Q: What does r2SCAN+U give for a (010) slab of lithium nickel phosphate (Pnma) (remark: may be polar)?
A: The surface energy is 1.29 J/m2.

Task: estimate the r²SCAN result for the (10-12) surface of BaGdZn2Ge2 (P-3m1).
Answer: work function 3.39 eV

Q: What does the RPA on formation and cohesion (on r2SCAN's orbitals) give for Ti6CN2 (P4_2/mnm) (remark: from hcp Ti)?
A: The formation energy by the RPA is -1.11 eV per atom.

Q: What does r²SCAN give for a (100) slab of TmNiSn (Pnma) (ISPIN = 1)?
A: The work function is 2.76 eV.

Task: estimate the r²SCAN result for Hf2CoAs (P21/m).
Answer: net magnetic moment 0.00 μB/atom

Q: What does r²SCAN give for rhombohedral Th2Fe7 (R-3m)?
A: The net magnetic moment is 1.73 μB/atom.
Measurements on Th2Fe7 (Ce2Ni7 type, P63/mmc) find a saturation moment per atom of 1.07 μB (0 K).

Task: estimate the diffusion Monte Carlo on cohesion (with LDA's fixed nodes, against r2SCAN) result for Rb2AsS3 (C2/m).
Answer: correction by diffusion Monte Carlo to the cohesive energy 0.03 eV per atom

Q: What does derived from r2SCAN and from diffusion Monte Carlo on cohesion (with LDA's fixed nodes) give for calcium monoaluminate-II?
A: The cohesive energy per volume by diffusion Monte Carlo is 0.498 eV/Å³.

Q: What does r²SCAN give for Ni2In-type MnNiGa?
A: The volume is 13.0 Å³/atom.

Task: estimate the AFQMC on cohesion (against r2SCAN+rVV10) result for LiAlSeS (Pmm2).
Answer: correction by AFQMC to the cohesive energy -0.03 eV per atom

Task: estimate the r2SCAN+rVV10 result for sodium tetrahydridoborate (P4_2/nmc).
Answer: calculated band gap 6.74 eV

Task: estimate the r²SCAN result for Fe8Ge (I4/mmm).
Answer: largest atomic moment 2.82 μB, magnetisation 2.28 T, size of the spin polarisation at Fermi level 51 % and lead of parallel spins over the best other order 87 meV per magnetic atom

Task: estimate the r²SCAN result for CaIn (Pm-3m).
Answer: shear modulus 22 GPa and Young's modulus 56 GPa

Q: What does r²SCAN give for La2Ni (C2/m) (remark: the magnetic order is undecided)?
A: The largest atomic moment is 0.08 μB, the magnetisation is 0.06 T and the size of the spin polarisation at Fermi level is 2 %.

Task: estimate the r²SCAN result for MnFeCo2 (Fm-3m).
Answer: density 8.27 g/cm³, energy above competing phases 19 meV/atom, cohesive energy 4.52 eV/atom and states at Fermi level 0.38 per eV per atom

Q: What does r²SCAN give for AlSbO3 (R-3)?
A: The density is 4.42 g/cm³, the energy above competing phases is -9 meV/atom and the cohesive energy is 5.31 eV/atom.

Q: What does r²SCAN give for Cs2Ba(SeO3)2 (R-3m)?
A: The density is 4.54 g/cm³, the energy above competing phases is 35 meV/atom and the cohesive energy is 4.09 eV/atom.

Q: What does G0W0 from HSE06 with spin-orbit coupling give for AgCd2AlS4 (I-42m)?
A: The inversion energy by G0W0 (negative if inverted) is 3.03 eV and the margin of the class by G0W0 is 3.03 eV.

Q: What does HSE give for CaAgPO4 (Cmcm)?
A: The calculated least direct gap is 4.77 eV.

Q: What does HSE give for SiTeS (P2_1/c)?
A: The calculated band gap is 2.80 eV.

Task: estimate the diffusion Monte Carlo on cohesion (with LDA's fixed nodes) result for Rb6AlSb3 (P21/m).
Answer: cohesive energy by diffusion Monte Carlo 2.12 eV per atom

Task: estimate the r²SCAN result for sodium cuprate(III) (C2/m).
Answer: volume 11.4 Å³/atom
As measured, it has a volume of 11.45 Å³/atom (diffraction).

Q: What does r²SCAN give for Sc7Ge2Te2 (C2/m) (remark: the magnetic order is undecided)?
A: The largest atomic moment is 0.29 μB, the magnetisation is 0.07 T, the size of the spin polarisation at Fermi level is 15 % and the lead of parallel spins over the best other order is 2 meV per magnetic atom.

Task: estimate the r²SCAN result for Mg4MnB10 (P6/mmm).
Answer: shear modulus 128 GPa and Young's modulus 304 GPa

Q: What does r²SCAN give for Hf2Mn3Ge (P6_3/mmc)?
A: The bulk modulus is 98 GPa.

Q: What does r²SCAN give for a (11-1) slab of Cu2HgSiTeS3 (Cm) (remark: may be polar)?
A: The surface energy is 0.41 J/m2.

Task: estimate the r²SCAN result for BaPb (Cmcm).
Answer: net magnetic moment 0.00 μB/atom

Task: estimate the r2SCAN+DMFT at 600 K with a fixed double counting, paramagnetic result for Ti4Fe3Rh (P4/mmm).
Answer: paramagnet's gap by DMFT 0.0 eV, mass enhancement by DMFT 1.31, electronic heat capacity coefficient γ by DMFT, per formula unit 16.0 mJ/(mol K²), instantaneous local moment by DMFT 1.626 μB and lasting local moment by DMFT 0.25 μB

Task: estimate the the RPA on formation and cohesion (on r2SCAN's orbitals) result for PbMnF6 (Fm-3m) (remark: from α-Mn).
Answer: formation energy by the RPA -2.41 eV per atom

Task: estimate the r²SCAN result for LiNbO2 (P63/mmc).
Answer: density 5.75 g/cm³, energy above competing phases -116 meV/atom and cohesive energy 6.03 eV/atom

Q: What does r²SCAN give for CoNbO4 (C2/m)?
A: The density is 5.10 g/cm³, the energy above competing phases is 38 meV/atom and the cohesive energy is 5.95 eV/atom.

Q: What does r2SCAN+rVV10 give for a (111) slab of cubic barium difluoride?
A: The surface energy is 0.43 J/m2.
When the (111) surface of BaF2 (Fm-3m) is measured, the surface energy is 0.28 J/m² (single crystal, (111) face, low temperature, cleavage).